Computed values

wurtzite InAs in No. 186, +1% biaxial strain in the (0001) plane by SevenNet-0 (machine-learned potential) => cell volume per atom 30.0 Å^3/atom; vs observed: unstrained InAs (F-43m): volume 27.79 Å³/atom (diffraction)
ordered Sc0.8In0.2N in No. 166, +2% biaxial strain in the (0001) plane by r²SCAN => cell volume per atom 12.1 Å^3/atom
ordered TiS1.5Se0.5, two-dimensional crystal by revPBE => calculated minimum direct energy gap 0.454 eV
Ba2Hf2O5S in No. 139 by SevenNet-0 (machine-learned potential) (remark: without LO-TO splitting) => highest Γ-point phonon frequency 692 cm^-1
chalcopyrite BeSiN2, +1.2% uniaxial strain along [001] by PET-OMat-S+D3(BJ) (machine-learned potential) => total energy per atom referenced to zero strain 1.222 meV per atom, axial stress under uniaxial loading (tensile positive) 3.912 GPa
M'-YTaO4 in P2/c, +2% uniaxial strain along [001] by PET-OMAD-S (machine-learned potential) => total energy per atom referenced to zero strain 3.447 meV per atom, axial stress under uniaxial loading (tensile positive) 4.576 GPa
ordered CdSe0.8Te0.2 in No. 12 by PET-OMat-S (machine-learned potential) => cell volume per atom 24.8 Å^3/atom
W3Mn3B4 in No. 38, +3% uniaxial strain along [001] by MACE-MPA-0 (machine-learned potential) => cell volume per atom 10.1 Å^3/atom
ordered CdW0.5Mo0.5O4 in No. 3 by GGA-PBE (remark: doubtful) => hole effective mass mh* harmonically averaged over directions 1.898 mₑ
half-Heusler YPtSb, -1% biaxial strain in the (001) plane by LDA (remark: doubtful: the gap is so narrow that the bands may be inverted) => hole effective mass mh* harmonically averaged over directions 0.086 mₑ
MoSeTe in No. 186 by GW (G0W0@PBE) => calculated bandgap 0.90 eV
MgZn3O4 in Pm, +3% shear strain between [100] and [001] by PET-MAD-S 1.6 (machine-learned potential) => total energy per atom referenced to zero strain 1.551 meV per atom, shearing stress 1.305 GPa
σ-Ni2P2O7, +1% biaxial strain in the (001) plane by PET-OMat-S (machine-learned potential) (remark: not the ground state) => total energy per atom referenced to zero strain 1.248 meV per atom, mean in-plane stress σ∥ (positive = tensile) 1.823 GPa
ordered W0.5Mo0.5S2 in No. 187, at 1.5 GPa by LDA => cell volume per atom 16.6 Å^3/atom
Ti4CN in No. 119, +1% biaxial strain in the (001) plane by rev-vdW-DF2 => density of states N(E) averaged over approximately EF ± 0.2 eV 0.549 states/eV per atom
ordered W0.25Mo0.75Te2 in No. 44, at 3 GPa by rev-vdW-DF2 => calculated minimum direct energy gap 0.877 eV